Benchmark for Co(HCO2)2·2H2O (P21/c)

Volume. Calculations give 9.42 Å³/atom with r²SCAN+U and 9.19 Å³/atom with r²SCAN+U+rVV10. In the lab it is 9.44 Å³/atom (100 K, diffraction).